C6H4BClFIO2 (P-1): theory against experiment

Volume: calculated: r2SCAN+rVV10 12.43 Å³/atom | experiment: 13.16 Å³/atom (123 K, diffraction)